Simulation summary

Compound, Symmetry, Case, experiment, Method, Result
B1 RbCl, -, -, "a = 6.58 Å, density 2.818 g/cm³ (rock salt, 298 K, X-ray density)", PBEsol, lattice parameter a 6.544 Å; density ρ 2.866 g/cm^3; mean nearest-neighbor separation 3.272 Å; mean bond length at the Cl site for 6-fold coordination 3.272 Å
cubic Rb₂S, -, at a pressure of 2 GPa, "Rb2S (Fm-3m) at ambient pressure: density 2.9 g/cm³; Rb2S (antifluorite, Fm-3m) at ambient pressure: a = 7.65 Å", PBEsol, lattice parameter a 7.438 Å; density ρ 3.277 g/cm^3; mean nearest-neighbor separation 3.221 Å; minimum first-shell distance around Rb 3.221 Å; first-shell Rb bond distance (max.) 3.221 Å; dilatation ΔV/V -8.656 %
graphite (C), P6₃/mmc, -0.5% (0001) biaxial strain, "unstrained C (graphite, P63/mmc): a = 2.456, c = 6.706 Å; unstrained C (hexagonal diamond, P63/mmc): density 3.51 g/cm³ (theoretical density)", rev-vdW-DF2, lattice parameter a 2.453 Å; lattice constant c 6.574 Å; density ρ 2.329 g/cm^3; mean nearest-neighbor separation 1.416 Å; minimum first-shell distance around C 1.416 Å; first-shell C bond distance (max.) 1.416 Å
rock-salt ScS, -, +1% (111) biaxial strain, "unstrained ScS (Fm-3m): a = 5.172 Å (300 K, powder X-ray diffraction); unstrained ScS (NaCl type, Fm-3m): density 3.66 g/cm³ (298 K)", PBEsol, lattice parameter a 5.163 Å; density ρ 3.717 g/cm^3; mean nearest-neighbor separation 2.582 Å; minimum first-shell distance around S 2.582 Å; first-shell S bond distance (max.) 2.582 Å; lattice strain perpendicular to the (111) planes -1.025 %
NaNCO, R3m, -, "a = 3.576, c = 15.1 Å, density 1.937 g/cm³ (F5_1 type)", r²SCAN, lattice parameter a 3.561 Å; lattice constant c 15.07 Å; density ρ 1.956 g/cm^3; mean nearest-neighbor separation 1.504 Å; minimum first-shell distance around C 1.186 Å; first-shell C bond distance (max.) 1.224 Å
SrAlGeH, P3m1, +2% (0001) biaxial strain, "unstrained SrAlGeH (P3m1): a = 4.242 Å (295 K, powder X-ray diffraction)", PBEsol, lattice parameter a 4.315 Å; lattice constant c 4.761 Å; density ρ 4.072 g/cm^3; mean nearest-neighbor separation 2.143 Å; minimum first-shell distance around Sr 2.528 Å; first-shell Sr bond distance (max.) 2.528 Å
antifluorite Mg₂Sn, Fm-3m, -, "a = 6.765 Å (300 K), density 3.57 g/cm³ (antifluorite)", r²SCAN, lattice parameter a 6.761 Å; density ρ 3.596 g/cm^3; mean nearest-neighbor separation 2.928 Å
NaN3, R-3m, -, "a = 3.637, c = 15.209 Å (CsCl2I type), density 1.85 g/cm³ (298 K)", r²SCAN, lattice parameter a 3.589 Å; lattice constant c 15.26 Å; density ρ 1.902 g/cm^3; mean nearest-neighbor separation 1.505 Å
CdTe, -, -, "a = 6.481 Å (cubic), density 5.86 g/cm³ (cubic)", PBEsol, lattice parameter a 6.470 Å; density ρ 5.887 g/cm^3; mean nearest-neighbor separation 2.801 Å
KI, Fm-3m, -, "a = 7.065 Å (single crystal), density 3.13 g/cm³ (cubic, specific gravity)", PBEsol, lattice parameter a 7.014 Å; density ρ 3.196 g/cm^3; mean nearest-neighbor separation 3.507 Å; mean bond length at the I site for 6-fold coordination 3.507 Å
zinc-blende BeS, F-43m, uniaxial strain ε = +0.8% along [111], "unstrained BeS (ZnS type, F-43m): density 2.36 g/cm³; unstrained BeS (sphalerite, F-43m): a = 4.86 Å (powder)", PBEsol, lattice parameter a 4.859 Å; density ρ 2.378 g/cm^3; mean nearest-neighbor separation 2.102 Å; minimum first-shell distance around Be 2.102 Å; first-shell Be bond distance (max.) 2.111 Å; mean transverse strain ε_trans -0.135 %
α-Ta₂C, -, at a pressure of 9 GPa, "Ta2C (P-3m1) at ambient pressure: density 15 g/cm³; Ta2C (hexagonal, P-3m1) at ambient pressure: a = 3.1, c = 4.93 Å", PBEsol, lattice parameter a 3.063 Å; lattice constant c 4.873 Å; density ρ 15.68 g/cm^3; mean nearest-neighbor separation 2.160 Å; minimum first-shell distance around Ta 2.160 Å; first-shell Ta bond distance (max.) 2.160 Å
fcc La, Fm-3m, -, "a = 5.294 Å (β (fcc), X-ray diffraction), density 6.17 g/cm³ (β, 293 K)", PBEsol, lattice parameter a 5.135 Å; density ρ 6.814 g/cm^3; mean nearest-neighbor separation 3.631 Å; mean bond length at the La site for 12-fold coordination 3.631 Å
wurtzite SiC, -, at a pressure of 2 GPa, "SiC (2H wurtzite, P63mc) at ambient pressure: density 3.2 g/cm³ (single crystal, X-ray density, X-ray diffraction); SiC (α, hexagonal, P63mc) at ambient pressure: a = 3.082, c = 5.039 Å", PBEsol, lattice parameter a 3.067 Å; lattice constant c 5.032 Å; density ρ 3.250 g/cm^3; mean nearest-neighbor separation 1.878 Å; minimum first-shell distance around C 1.878 Å; first-shell C bond distance (max.) 1.891 Å
O3-NaRhO2, R-3m, -, "a = 3.097, c = 15.527 Å (diffraction)", PBEsol, lattice parameter a 3.122 Å; lattice constant c 15.23 Å; density ρ 6.119 g/cm^3; mean nearest-neighbor separation 2.138 Å; minimum first-shell distance around O 2.060 Å; first-shell O bond distance (max.) 2.060 Å
nickeline (NiAs), P6₃/mmc, +1% (11-20) biaxial strain, "unstrained NiAs (NiAs type, P63/mmc): a = 3.61, c = 5.03 Å (composition may deviate from nominal); unstrained NiAs (niccolite, P63/mmc): density 7.57 g/cm³ (273 K)", PBEsol, lattice parameter a 3.616 Å; lattice constant c 4.991 Å; density ρ 7.941 g/cm^3; mean nearest-neighbor separation 2.421 Å; minimum first-shell distance around Ni 2.421 Å; first-shell Ni bond distance (max.) 2.495 Å
hcp Y, P63/mmc, at 3 GPa, "Y (hcp, P63/mmc) at ambient pressure: a = 3.64, c = 5.744 Å, density 4.47 g/cm³ (293 K)", PBEsol, lattice parameter a 3.512 Å; lattice constant c 5.497 Å; density ρ 5.029 g/cm^3; mean nearest-neighbor separation 3.415 Å; minimum first-shell distance around Y 3.415 Å; first-shell Y bond distance (max.) 3.512 Å
Cs₂GeF₆, Fm-3m, -, "a = 9.01 Å (K2PtCl6 type (J1_1)), density 4.1 g/cm³ (298 K)", r²SCAN, lattice parameter a 8.958 Å; density ρ 4.180 g/cm^3; mean nearest-neighbor separation 2.121 Å
LiZnN, F-43m, -, "a = 4.877 Å (fluorite type), density 4.61 g/cm³ (antifluorite type)", r²SCAN, lattice parameter a 4.868 Å; density ρ 4.972 g/cm^3; mean nearest-neighbor separation 2.108 Å
wurtzite ZnS, P63mc, -1% biaxial strain in the (0001) plane, "unstrained ZnS (hexagonal, P63mc): a = 3.814, c = 6.258 Å; unstrained ZnS (wurtzite 2H, P63mc): density 4.09 g/cm³ (X-ray density)", PBEsol, lattice parameter a 3.741 Å; lattice constant c 6.242 Å; density ρ 4.278 g/cm^3; mean nearest-neighbor separation 2.305 Å; minimum first-shell distance around S 2.305 Å; first-shell S bond distance (max.) 2.315 Å
PtCu₃, Pmmm, -, -, PBEsol, lattice parameter a 2.682 Å; b lattice parameter 3.527 Å; lattice constant c 5.228 Å; density ρ 12.95 g/cm^3; mean nearest-neighbor separation 2.534 Å
Ti, P6/mmm, -0.5% (0001) biaxial strain, "unstrained Ti (hcp, P63/mmc): density 4.507 g/cm³ (293 K); unstrained Ti (ω, hexagonal, P6/mmm): a = 4.625, c = 2.813 Å (298 K)", PBEsol, lattice parameter a 4.492 Å; lattice constant c 2.806 Å; density ρ 4.863 g/cm^3; mean nearest-neighbor separation 2.664 Å; minimum first-shell distance around Ti 2.593 Å; first-shell Ti bond distance (max.) 2.949 Å
C15 HfW₂, Fd-3m, -, "a = 7.599 Å (diffraction), density 16.8 g/cm³ (approximate)", PBEsol, lattice parameter a 7.542 Å; density ρ 16.91 g/cm^3; mean nearest-neighbor separation 2.820 Å; minimum first-shell distance around Hf 3.127 Å; first-shell Hf bond distance (max.) 3.266 Å
β-SrCN2, R-3m, +0.8% biaxial strain in the (0001) plane, "unstrained SrCN2 (R-3m): a = 3.973, c = 15.028 Å (293 K, diffraction)", PBEsol, lattice parameter a 3.977 Å; lattice constant c 14.99 Å; density ρ 3.097 g/cm^3; mean nearest-neighbor separation 1.583 Å; minimum first-shell distance around Sr 2.619 Å; first-shell Sr bond distance (max.) 2.619 Å
TiSb₂, I4/mcm, -, "a = 6.649, c = 5.798 Å (tetragonal CuAl2-type, 298 K, single crystal X-ray diffraction)", PBEsol, lattice parameter a 6.635 Å; lattice constant c 5.714 Å; density ρ 7.694 g/cm^3; mean nearest-neighbor separation 2.866 Å; minimum first-shell distance around Sb 2.871 Å; first-shell Sb bond distance (max.) 2.893 Å
SrMg₂Sb₂, C2/m, -, "SrMg2Sb2 (Al2CaSi2 type, P-3m1): density 4.2 g/cm³ (X-ray density)", PBEsol, lattice parameter a 8.136 Å; b lattice parameter 4.706 Å; lattice constant c 7.757 Å; density ρ 4.246 g/cm^3; mean nearest-neighbor separation 2.961 Å; mean bond length at the Sr site for 6-fold coordination 3.354 Å
rhombohedral BaTiO3, R3m, +1% biaxial strain in the (0001) plane, "unstrained BaTiO3 (R3m): a = 5.655, c = 6.955 Å (diffraction); unstrained BaTiO3 (tetragonal, P4mm): density 6.02 g/cm³ (calculated from crystal structure)", r²SCAN, lattice parameter a 5.734 Å; lattice constant c 6.963 Å; density ρ 5.858 g/cm^3; mean nearest-neighbor separation 2.064 Å; minimum first-shell distance around O 1.884 Å; first-shell O bond distance (max.) 1.884 Å
3R-CuAlO₂, -, -0.5% (0001) biaxial strain, "unstrained CuAlO2 (delafossite, R-3m): a = 2.857, c = 16.939 Å; unstrained CuAlO2 (rhombohedral, R-3m): density 5.104 g/cm³ (X-ray)", PBEsol, lattice parameter a 2.836 Å; lattice constant c 16.95 Å; density ρ 5.168 g/cm^3; mean nearest-neighbor separation 1.867 Å; minimum first-shell distance around Cu 1.855 Å; first-shell Cu bond distance (max.) 1.855 Å
Hf₂TiC₃, P-3m1, -, -, PBEsol, lattice parameter a 3.194 Å; lattice constant c 7.786 Å; density ρ 10.64 g/cm^3; mean nearest-neighbor separation 2.243 Å
NaCl-type LaBi, -, -, a = 6.57 Å (NaCl type (B1)), PBEsol, lattice parameter a 6.552 Å; density ρ 8.214 g/cm^3; mean nearest-neighbor separation 3.276 Å; mean bond length at the Bi site for 6-fold coordination 3.276 Å
AlN, F-43m, -, "a = 4.38 Å (zincblende, metastable polytype); AlN (hexagonal, P63mc): density 3.26 g/cm³ (theoretical)", PBEsol, lattice parameter a 4.378 Å; density ρ 3.245 g/cm^3; mean nearest-neighbor separation 1.896 Å; mean bond length at the N site for 4-fold coordination 1.896 Å
GaAs, -, at a pressure of 1 GPa, "GaAs (F-43m) at ambient pressure: a = 5.65 Å (300 K); GaAs (zincblende, F-43m) at ambient pressure: density 5.32 g/cm³ (300 K)", PBEsol, lattice parameter a 5.635 Å; density ρ 5.369 g/cm^3; mean nearest-neighbor separation 2.440 Å; minimum first-shell distance around As 2.440 Å; first-shell As bond distance (max.) 2.440 Å; dilatation ΔV/V -1.357 %